{"formula": "TiMo₃N₄", "sg": "P3̄m1, no. 164", "case": "ε_biax = +1% in the (0001) plane", "xc": "DFT (LDA)", "unit cell dimension a [angstrom]": 2.839, "lattice parameter c [angstrom]": 11.04, "density [g/cc]": 8.444, "average nearest-neighbor distance ⟨dNN⟩ [angstrom]": 2.131, "shortest Ti nearest-neighbour distance [angstrom]": 2.150, "longest Ti bond length in the first coordination shell [angstrom]": 2.150}
{"formula": "Ba₃AsPO₈", "sg": "R3m, no. 160", "xc": "DFT-r2SCAN", "unit cell dimension a [angstrom]": 5.701, "lattice parameter c [angstrom]": 21.17, "density [g/cc]": 5.400, "average nearest-neighbor distance ⟨dNN⟩ [angstrom]": 1.862, "shortest O nearest-neighbour distance [angstrom]": 1.541, "longest O bond length in the first coordination shell [angstrom]": 1.702}
{"formula": "ordered TiNb₀.₅Ta₀.₅Si₂", "sg": "Pmmm, no. 47", "case": "ε_biax = -1.6% in the (010) plane", "xc": "DFT-PBE", "unit cell dimension a [angstrom]": 3.519, "b-axis lattice constant [angstrom]": 4.613, "lattice parameter c [angstrom]": 7.417, "density [g/cc]": 6.645, "average nearest-neighbor distance ⟨dNN⟩ [angstrom]": 2.538, "shortest Si nearest-neighbour distance [angstrom]": 2.519}
{"formula": "ScCuMn₂S₄", "sg": "P4/mmm, no. 123", "case": "under 2 GPa pressure", "xc": "DFT-PBE", "unit cell dimension a [angstrom]": 4.358, "lattice parameter c [angstrom]": 6.625, "density [g/cc]": 4.574, "average nearest-neighbor distance ⟨dNN⟩ [angstrom]": 2.333, "shortest Sc nearest-neighbour distance [angstrom]": 2.747, "longest Sc bond length in the first coordination shell [angstrom]": 2.747}
{"formula": "ordered ScGa₀.₅Al₀.₅", "sg": "Cmmm, no. 65", "case": "ε_biax = +2.4% in the (100) plane", "xc": "DFT-PBE", "unit cell dimension a [angstrom]": 6.144, "b-axis lattice constant [angstrom]": 7.952, "lattice parameter c [angstrom]": 3.220, "density [g/cc]": 3.939, "average nearest-neighbor distance ⟨dNN⟩ [angstrom]": 2.984, "shortest Ga nearest-neighbour distance [angstrom]": 2.984}
{"formula": "Sb₂Te", "sg": "Cmce, no. 64", "case": "under 6 GPa pressure", "xc": "DFT-PBEsol", "unit cell dimension a [angstrom]": 4.271, "b-axis lattice constant [angstrom]": 13.10, "lattice parameter c [angstrom]": 11.26, "density [g/cc]": 7.825, "average nearest-neighbor distance ⟨dNN⟩ [angstrom]": 2.855, "average Te-site bond length (5 nearest neighbors) [angstrom]": 3.040}
{"formula": "HfNbSn₂S₈", "sg": "Cm, no. 8", "xc": "PBE+D3(BJ)", "unit cell dimension a [angstrom]": 23.60, "b-axis lattice constant [angstrom]": 3.572, "lattice parameter c [angstrom]": 6.410, "density [g/cc]": 4.877, "average nearest-neighbor distance ⟨dNN⟩ [angstrom]": 2.510, "conventional unit-cell parameter β [°]": 105.4}
{"formula": "wurtzite SiGe", "sg": "P63mc", "xc": "DFT-PBEsol", "unit cell dimension a [angstrom]": 3.913, "lattice parameter c [angstrom]": 6.460, "density [g/cc]": 3.905, "average nearest-neighbor distance ⟨dNN⟩ [angstrom]": 2.401}
{"formula": "Al₃PAs₂", "sg": "P3m1, no. 156", "case": "under 1 GPa pressure", "xc": "DFT-PBEsol", "unit cell dimension a [angstrom]": 3.950, "lattice parameter c [angstrom]": 9.677, "density [g/cc]": 3.324, "average nearest-neighbor distance ⟨dNN⟩ [angstrom]": 2.403, "shortest As nearest-neighbour distance [angstrom]": 2.431, "longest As bond length in the first coordination shell [angstrom]": 2.448}
{"formula": "NaBiO₂", "sg": "R3̄m, no. 166", "xc": "DFT-PBE", "unit cell dimension a [angstrom]": 3.543, "lattice parameter c [angstrom]": 17.20, "density [g/cc]": 7.030, "average nearest-neighbor distance ⟨dNN⟩ [angstrom]": 2.469, "shortest Bi nearest-neighbour distance [angstrom]": 2.439, "longest Bi bond length in the first coordination shell [angstrom]": 2.439}
{"formula": "Fe2Pt3PdNi2", "sg": "Pmm2", "case": "-0.8% uniaxial strain along [001]", "xc": "DFT-PBEsol", "unit cell dimension a [angstrom]": 3.737, "b-axis lattice constant [angstrom]": 3.790, "lattice parameter c [angstrom]": 7.390, "density [g/cc]": 14.61, "average nearest-neighbor distance ⟨dNN⟩ [angstrom]": 2.584, "shortest Pd nearest-neighbour distance [angstrom]": 2.599}
{"formula": "AgLaNb2O7", "sg": "I-4m2", "case": "at 2.5 GPa", "xc": "DFT-PBEsol", "unit cell dimension a [angstrom]": 3.863, "lattice parameter c [angstrom]": 20.80, "density [g/cc]": 5.827, "average nearest-neighbor distance ⟨dNN⟩ [angstrom]": 2.018, "shortest O nearest-neighbour distance [angstrom]": 1.789, "longest O bond length in the first coordination shell [angstrom]": 2.225}
{"formula": "ordered Ta₀.₅Nb₀.₅C", "sg": "P4/mmm, no. 123", "xc": "DFT-PBE", "unit cell dimension a [angstrom]": 3.168, "lattice parameter c [angstrom]": 4.473, "density [g/cc]": 11.02, "average nearest-neighbor distance ⟨dNN⟩ [angstrom]": 2.237}
{"formula": "Ca₃CoIrO₆", "sg": "C2/c, no. 15", "xc": "PBE+U", "unit cell dimension a [angstrom]": 9.125, "b-axis lattice constant [angstrom]": 9.184, "lattice parameter c [angstrom]": 6.507, "conventional unit-cell parameter β [°]": 90.90}
{"formula": "fluorite cadmium fluoride", "case": "ε_biax = +0.8% in the (111) plane", "xc": "DFT-PBE", "unit cell dimension a [angstrom]": 5.501, "density [g/cc]": 6.003, "average nearest-neighbor distance ⟨dNN⟩ [angstrom]": 2.357, "shortest F nearest-neighbour distance [angstrom]": 2.357, "longest F bond length in the first coordination shell [angstrom]": 2.390, "strain along the (111) plane normal [%]": -1.089, "measured": "unstrained CdF2 (Fm-3m): a = 5.388 Å, density = 6.33 g/cm³ (298 K)"}
{"formula": "TiWN₂", "sg": "P6̄m2, no. 187", "case": "ordered P6̄m2 structure with 25% unlike-atom pairs", "xc": "DFT-r2SCAN", "unit cell dimension a [angstrom]": 2.862, "lattice parameter c [angstrom]": 16.86, "density [g/cc]": 10.82, "average nearest-neighbor distance ⟨dNN⟩ [angstrom]": 2.152}
{"formula": "RuNiCuAl", "sg": "P4mm, no. 99", "xc": "DFT-PBEsol", "unit cell dimension a [angstrom]": 2.915, "lattice parameter c [angstrom]": 5.665, "density [g/cc]": 8.632, "average nearest-neighbor distance ⟨dNN⟩ [angstrom]": 2.473, "shortest Ru nearest-neighbour distance [angstrom]": 2.542, "longest Ru bond length in the first coordination shell [angstrom]": 2.915}
{"formula": "BiGe2SbS5", "case": "sheet", "xc": "DFT-r2SCAN", "unit cell dimension a [angstrom]": 3.903, "average nearest-neighbor distance ⟨dNN⟩ [angstrom]": 2.700, "thickness between the outermost atoms [angstrom]": 12.80, "shortest S nearest-neighbour distance [angstrom]": 2.657, "longest S bond length in the first coordination shell [angstrom]": 2.978}
{"formula": "Mg₂PBr", "sg": "R3m, no. 160", "xc": "DFT-PBE", "unit cell dimension a [angstrom]": 4.284, "lattice parameter c [angstrom]": 21.42, "density [g/cc]": 2.334, "average nearest-neighbor distance ⟨dNN⟩ [angstrom]": 2.510, "shortest Mg nearest-neighbour distance [angstrom]": 2.391, "longest Mg bond length in the first coordination shell [angstrom]": 2.485}
{"formula": "Sr₃AsBi", "sg": "Pm3̄m, no. 221", "case": "under 1.5 GPa pressure", "xc": "DFT-r2SCAN", "unit cell dimension a [angstrom]": 5.766, "density [g/cc]": 4.737, "average nearest-neighbor distance ⟨dNN⟩ [angstrom]": 3.122, "shortest Sr nearest-neighbour distance [angstrom]": 2.883, "longest Sr bond length in the first coordination shell [angstrom]": 2.883, "volume change [%]": -4.339}
{"formula": "Si₂CGe", "sg": "R3m, no. 160", "xc": "DFT-PBEsol", "unit cell dimension a [angstrom]": 3.349, "lattice parameter c [angstrom]": 18.24, "density [g/cc]": 3.960, "average nearest-neighbor distance ⟨dNN⟩ [angstrom]": 2.031}
{"formula": "PtPd₂NiSi₄", "sg": "Pm, no. 6", "case": "ε_biax = +1.5% in the (001) plane", "xc": "DFT-PBEsol", "unit cell dimension a [angstrom]": 5.525, "b-axis lattice constant [angstrom]": 3.517, "lattice parameter c [angstrom]": 5.840, "density [g/cc]": 8.473, "average nearest-neighbor distance ⟨dNN⟩ [angstrom]": 2.375, "shortest Ni nearest-neighbour distance [angstrom]": 2.344}
{"formula": "Au₅HBr₄", "sg": "I4/mmm, no. 139", "xc": "r2SCAN+D3(BJ)", "unit cell dimension a [angstrom]": 11.47, "lattice parameter c [angstrom]": 4.077, "density [g/cc]": 8.082, "average nearest-neighbor distance ⟨dNN⟩ [angstrom]": 2.236}
{"formula": "CaLaCrO4", "sg": "Cmcm", "xc": "PBE+U", "unit cell dimension a [angstrom]": 5.482, "b-axis lattice constant [angstrom]": 12.17, "lattice parameter c [angstrom]": 5.506}